DFT results

Crystal, Symmetry, Case, Theory, Remark, Result, lab value
full-Heusler TiRu2Al, -, -, HSE06, -, volume 13.7 Å³/atom, -
silicon(IV) oxide, "C2/m, #12", -, MACE-MPA-0+D3(BJ) (machine-learned potential), -, volume 8.3 Å³/atom, "SiO2 (P3221): volume 12.58 Å³/atom (298 K, diffraction)"
rock-salt ZnO, Fm-3m, "-1.5% uniaxial strain along [111], other dimensions held", PBEsol+D3(BJ), doubtful, hole mass (harmonic mean over directions) 0.742 m_e, "unstrained ZnO (wurtzite, P63mc): hole mass 0.59 m_e (single value)"
La3Cd4, Immm, -, r2SCAN, -, formation energy -0.36 eV/atom, -
Ta3Mn2Pd, "P4/mmm, #123", -, PBEsol, -, calculated band gap 0.00 eV, -
LiSr2CuO4, "P4/mmm, #123", -, N12, without LO-TO splitting, highest zone-center phonon 584 cm-1, -
Cd4MgHgSe4Te2, "Pmm2, #25", -, optB88-vdW, -, volume 32.0 Å³/atom, -
MgGeIn2Ga2O8, Cm, -, SevenNet-0 (machine-learned potential), doubtful: it relaxed to a cell whose proportions differ from the given one's by over 8%, lowest optical phonon at the zone centre (negative if imaginary) 68.63 cm⁻¹, -
RuAg3Co2, "P3m1, #156", constrained to the RuNi3Co2 lattice, r2SCAN, -, density of states within about 0.2 eV of the Fermi level 0.665 states/eV per atom; spin polarisation near the Fermi level -24.73 %; largest spin moment on one atom 1.727 μB, -
Rh5Co, P2/m, spins up-up-down, PBEsol, -, calculated band gap 0.00 eV, -
RbKC2O2, Cmcm, -, HSE06, -, lattice constant a 5.764 Å; lattice constant b 12.96 Å; lattice constant c 5.754 Å; density 2.790 g/cm³; mean distance to the nearest neighbour 1.750 Å; shortest distance from O to its first shell of neighbours 1.297 Å, -
CdHfSi2O7, "C2, #5", -, M08-SO, -, calculated smallest direct gap 8.571 eV; median energy of the optical transitions 16.02 eV, -
Zr2CrAg, "P4/mmm, #123", +2% (001) biaxial strain, PBEsol, -, "density of states within about 0.2 eV of the Fermi level 1.066 states/eV per atom; mean Fermi velocity 2.952 10⁵ m/s; mean in-plane stress, positive in tension 1.599 GPa", -
ordered Hg0.2Mg0.8S, "I-4, #82", -, rSCAN, doubtful: it includes the strain energy of another functional's geometry, formation energy -1.39 eV/atom, -
Ti4PtNiAl6, "Imm2, #44", -, r2SCAN, -, volume 15.0 Å³/atom, -
Ti4Co3IrP4, "P-43m, #215", -, mBJ, -, calculated band gap 1.10 eV, -
C4H8Cl2N8Zn, "P21/c, #14", 3 GPa, rVV10, -, volume 10.2 Å³/atom, "C4H8Cl2N8Zn (P21/c) at ambient pressure: volume 12.12 Å³/atom (293 K, diffraction)"
Co3PtCu4, "P2/m, #10", -0.8% (001) biaxial strain, EAM (force field), -, "energy relative to the unstrained cell 0.636 meV/atom; mean in-plane stress, positive in tension -1.115 GPa", -
lithium metatantalate, "Pnma, #62", 3 GPa, HSE06+BSE, -, refractive index at 589 nm with excitons 2.286, "LiTaO3 (R3c) at ambient pressure: refractive index 2.175 (single crystal, at 589 nm)"
BaCaZnP2, "Cmc21, #36", -, SG4, -, formation energy -0.97 eV/atom, -
NaLiZnO2, P3m1, -, HSEsol, -, calculated smallest direct gap 3.267 eV; hole mass (harmonic mean over directions) 1.153 m_e, -
PdB, "I41/amd, #141", -, MACE-MPA-0 (machine-learned potential), -, volume 10.5 Å³/atom, -
HfZr5C6, "C2/m, #12", -, rMS-RPBEl, -, density of states within about 0.4 eV of the Fermi level 0.149 states/eV per atom, -
V6Zn2N, "P4/mmm, #123", constrained to the Ni6Zn2N lattice, PBEsol+DMFT, -, largest lasting moment of a d shell in the paramagnet 0.215 μB; largest instantaneous moment of a d shell 1.863 μB; mass enhancement of the quasiparticles 1.307, -
Pt2Ag, "Cmcm, #63", -, EAM (force field), -, energy relative to the I4/mmm order 56.76 meV/atom, -
CaMoSe4, I41/a, -, PET-MAD-S 1.6 (machine-learned potential), -, elastic constant C44 13.30 GPa; Poisson's ratio (Hill average) 0.339; longitudinal speed of sound in a polycrystal 3.486 km/s; transverse speed of sound in a polycrystal 1.722 km/s; elastic Debye temperature 191.4 K, -
ordered BeHg0.5Zn0.5Te0.5Se1.5, "Cm, #8", -, PBEsol, -, hole mass (harmonic mean over directions) 0.257 m_e, -
Al3Ga3S6TeSe2, "Cm, #8", -, r2SCAN+rVV10, -, calculated band gap 1.06 eV, -
ordered K0.5Rb2.5CuBr2, "C2/m, #12", constrained to the KRb5Au2Br4 lattice, PBEsol, -, bulk modulus 12 GPa, -
copper cyanide, "R3m, #160", -, MACE-MPA-0+D3(BJ) (machine-learned potential), -, volume 16.5 Å³/atom, -
K2MnF4, I4/mmm, -, PBEsol, -, magnetic moment 0.71 μB/atom, -
C12H4I4O2S4, "P-1, #2", 4.5 GPa, PET-MAD-S 1.6+D3(BJ) (machine-learned potential), -, lowest optical phonon at the zone centre (negative if imaginary) 54.25 cm⁻¹, -